DFT results

HSE06 predicts that Bi6O20P4Pb [P-1, #2] has a V/N of 14.0 A^3/atom. As measured, it has a volume of 13.73 Å³/atom (diffraction).

r²SCAN gives B3InSc2 [R-3m, #166] a V/N of 13.9 A^3/atom.